{"formula": "(010)-oriented ordered MgS0.5Te0.5 surface", "sg": "Cm", "case": "d_slab = 10.8 Å", "xc": "PW91", "electron affinity [eV]": 3.47}
{"formula": "ordered MoS0.25Se1.75", "sg": "Cm", "case": "two-dimensional crystal, 2 layers thick", "xc": "HSE06@PBE", "computed smallest valence-to-conduction band gap at the same k-point [eV]": 1.725}
{"formula": "silicon dioxide", "sg": "Ima2", "case": "neutral V_{O} (site 1 of 3), 36-atom host supercell, O-rich regime", "xc": "PBEsol", "formation energy E_f [eV]": 5.22}
{"formula": "L12 Ag3Au", "sg": "Pm-3m", "xc": "MACE-MPA-0 (machine-learned potential)", "average volume per atom [Å³/atom]": 18.0}
{"formula": "CeNiAs", "sg": "P63/mmc", "case": "(11-20) surface, 4.0 Å film", "xc": "PBEsol", "maximum spin magnetic moment on a single atom [μB]": 0.779}
{"formula": "PtPdS4", "case": "two-dimensional crystal", "xc": "PBEsol", "electron affinity [eV]": 5.17}
{"formula": "(100)-oriented In2AlP3 surface", "sg": "I-4m2", "case": "d_slab = 8.1 Å", "xc": "LDA", "ionization potential [eV]": 5.52}
{"formula": "TaNbO5", "sg": "P21/m", "xc": "MACE-MPA-0+D3(BJ) (machine-learned potential)", "average volume per atom [Å³/atom]": 14.2}
{"formula": "FeNi3", "sg": "Fm-3m", "xc": "PBEsol", "DOS within ~0.4 eV of EF [states/eV per atom]": 1.209, "spin polarization ratio near the Fermi energy [%]": -51.08, "maximum spin magnetic moment on a single atom [μB]": 2.776, "experiment": "Fe0.25Ni0.75 (Pm-3m): ordered moment 3.1 μB (single crystal, for Fe, 300 K, atomically ordered, neutron scattering)"}
{"formula": "(0001)-oriented 4H hexagonal elemental silver surface", "case": "d_slab = 4.8 Å", "xc": "PBE", "⟨dNN⟩ [Å]": 2.911, "slab thickness between the outermost nuclei [Å]": 2.374, "minimum interatomic distance [Å]": 2.911}
{"formula": "Sc3In2GaN6", "sg": "C2/m", "xc": "MACE-MPA-0 (machine-learned potential)", "incompressibility [GPa]": 180}
{"formula": "(010)-oriented ordered Zr0.5Ti0.5Ge surface", "sg": "Amm2", "case": "d_slab = 3.9 Å", "xc": "PBEsol", "DOS within ~0.2 eV of EF [states/eV per atom]": 1.228}
{"formula": "Al4PAsSb2", "sg": "Cm", "case": "(010) surface, 8.3 Å film", "xc": "HSE06", "electron affinity [eV]": 3.95}
{"formula": "bismuth telluride chloride", "sg": "P63mc", "xc": "PBE+D3", "computed bandgap energy [eV]": 1.19, "experiment": "band gap 0.77 eV (an absorption edge that doping may raise slightly, at 5 K, by infrared transmission, on thin flakes)"}
{"formula": "In2Ga3P3As2", "sg": "Cm", "case": "neutral P vacancy (next to 1 Ga and 3 In), 30-atom cell", "xc": "PBE", "computed width of the largest electronic gap close to EF [eV]": 0.820, "computed HOMO-LUMO energy gap ΔEHL [eV]": 0.000}
{"formula": "CuNiRh4S8", "sg": "F-43m", "xc": "LDA", "average volume per atom [Å³/atom]": 15.9}
{"formula": "SrAgAs", "sg": "P63/mmc", "case": "Cd_{Ag}, sublattice concentration 1/8", "xc": "r2SCAN", "ΔE_sub [eV]": 0.86}
{"formula": "InGaAlBN4", "sg": "Pm", "xc": "PBE", "density ρ [g/cm³]": 5.374, "⟨dNN⟩ [Å]": 1.786, "a-axis lattice constant [Å]": 4.983, "length of lattice vector b [Å]": 3.107, "unit cell dimension c [Å]": 5.556, "β (conventional cell) [degrees]": 90.69}
{"formula": "ordered CdS0.5Se0.5", "sg": "R3m", "xc": "PBEsol", "computed bandgap energy [eV]": 0.45}
{"formula": "MgCdZn4O6", "sg": "R3", "case": "neutral Cu_{i}, 24-atom supercell, referenced to the pure elements", "xc": "PBE", "remark": "doubtful: it includes the strain energy of another functional's geometry", "formation energy E_f [eV]": 4.17}
{"formula": "ordered GeTe0.75Se0.25", "case": "two-dimensional crystal", "xc": "PBEsol", "mixing energy relative to isostructural GeSe and GeTe sheets [meV per atom]": 8.198}
{"formula": "BaHg2Si2Se7", "sg": "Pc", "case": "neutral Se-on-Si antisite (site 2 of 2), 24-atom cell", "xc": "PBEsol", "average displacement of first-nearest-neighbor atoms away from the defect site [Å]": 0.264, "displacement d_max of the most displaced host atom [Å]": 0.957}
{"formula": "(10-10)-oriented CuAl3 surface", "sg": "P-3m1", "case": "d_slab = 4.8 Å", "xc": "PBEsol", "⟨dNN⟩ [Å]": 2.554, "slab thickness between the outermost nuclei [Å]": 2.775, "minimum interatomic distance [Å]": 2.489}
{"formula": "ordered Mo0.75W0.25O3", "sg": "Im-3m", "xc": "RPBE", "remark": "doubtful: it includes the strain energy of another functional's geometry", "formation enthalpy [eV per atom]": -1.79}
{"formula": "(0001)-oriented beta-trisilicon tetranitride surface", "case": "d_slab = 4.4 Å", "xc": "PBE+D3(BJ)", "electron affinity [eV]": 4.61, "experiment": "Si3N4 (amorphous): electron affinity 2.1 eV"}
{"formula": "β-hafnium nitride bromide", "case": "two-dimensional crystal, 3 layers thick", "xc": "HSEsol", "electron affinity [eV]": 4.06}
{"formula": "W2SSe2Te", "sg": "Cm", "case": "two-dimensional crystal, number of layers: 1", "xc": "r2SCAN+D3(BJ)", "formation enthalpy [eV per atom]": -0.46}
{"formula": "Y2Sc2AlN5", "sg": "R-3m", "case": "neutral Sc_{Y}, 30-atom supercell, referenced to the pure elements", "xc": "PET-OMat-S+D3(BJ) (machine-learned potential)", "formation energy E_f [eV]": -0.60}
{"formula": "LaRu3Ge2", "sg": "P6/mmm", "xc": "LDA", "computed bandgap energy [eV]": 0.00}
{"formula": "(001)-oriented rock salt lead(II) selenide surface", "sg": "Fm-3m", "case": "d_slab = 15.4 Å", "xc": "WC", "surface energy per unit area [J m-2]": 0.26}
{"formula": "MnFeCoNi5", "sg": "P4/mmm", "case": "neutral Co_{Ni} (next to 4 Mn and 8 Ni), periodic cell with 32 atoms", "xc": "r2SCAN+rVV10", "DOS within ~0.4 eV of EF [states/eV per atom]": 0.589, "spin polarization ratio near the Fermi energy [%]": -45.37, "total spin magnetic moment of the cell [μB]": 47.44, "maximum spin magnetic moment on a single atom [μB]": 3.435}
{"formula": "NbP2O7", "sg": "Pa-3", "case": "Bi substituting for Nb, 1 in 4", "xc": "PBEsol", "remark": "doubtful", "DOS within ~0.4 eV of EF [states/eV per atom]": 0.252}